Calculated properties

At the r2SCAN level, hexagonal Ti2Sn (space group No. 194) (remark: doubtful) shows an electronic density of states near the Fermi level (within about 0.2 eV) of 0.438 states/eV per atom.
According to HSE06, C substituting for As (site 1 of 3) in Nb2AsP (space group C2) (25% C) has a calculated electronic gap between occupied and empty levels of 0.000 eV.
At the r2SCAN level, hexagonal TiAg2 (space group No. 191) shows a cell parameter a of 4.660 Å and a unit cell dimension c of 2.702 Å.
According to PBEsol, gallium replacing aluminum (Ga_Al) in tetragonal Rh2CuAl (space group No. 123) (1 in 8) has an electronic density of states near the Fermi level (within about 0.4 eV) of 0.835 states/eV per atom.
At the HSE06 level, chalcopyrite CuAlS2 shows a cell parameter a of 5.341 Å and a unit cell dimension c of 10.48 Å. As measured, it has a = 5.323 Å.
According to vdW-DF3-opt1, arsenic replacing tungsten (As_W) in δ-WN (1 in 18) has an electronic density of states near the Fermi level (within about 0.4 eV) of 0.488 states/eV per atom.
According to PET-MAD-S 1.6 (machine-learned potential), a (001) slab of orthorhombic Ti2IrRh (space group No. 63) (6.4 Å film) has an E_surf of 2.41 J m⁻².
According to PBEsol, a (100) slab of orthorhombic Ba2HgAsBi (space group No. 36) (7.2 Å film) has a valence band maximum below the vacuum level of 3.53 eV.